First-principles data

YTaO4 (yttrium tantalum oxide) [Cmmm], 7.5 GPa; DFT (LDA); mean atomic volume 12 A^3/atom; vs expt.: YTaO4 (P2/c) at ambient pressure: volume 12.22 Å³/atom (diffraction)